Calculated properties

r²SCAN+D3(BJ) run on In6Te3Se2S (P1) finished: E_f = -0.53 eV/atom
r2SCAN run on AgBa2TlI6 (R3, no. 146) finished: E_f = -1.55 eV/atom
BLYP run on Ti3NbIr2 (Cmmm) (remark: doubtful: it includes the strain energy of another functional's geometry) finished: E_f = -0.70 eV/atom
PBEsol run on Mg2Si (P-62m) finished: E_f = -0.12 eV/atom; vs observed: Mg2Si (Fm-3m): formation enthalpy = -67 kJ/mol
HSE06 run on BaAg2PtAu (I4mm, no. 107) finished: E_f = -0.38 eV/atom
r2SCAN run on Y3GeS2 (P-3m1, no. 164) finished: E_f = -1.91 eV/atom
PBEsol run on Ga4NP3 (P3m1, no. 156) finished: E_f = -0.27 eV/atom
vdW-DF2 run on BaPt3P (P4mm) (remark: doubtful: it relaxed to a cell whose proportions differ from the given one's by over 8%) finished: E_f = -0.85 eV/atom